Calculated properties

Crystal & Space group & Functional & Bulk modulus [GPa] & measured \\
\hline
LuVO$_4$ (lutetium orthovanadate) & Cmcm & DFT-r2SCAN & 81 & LuVO4 (I41/amd): bulk modulus = 147 GPa (powder, high-pressure X-ray diffraction in methanol-ethanol) \\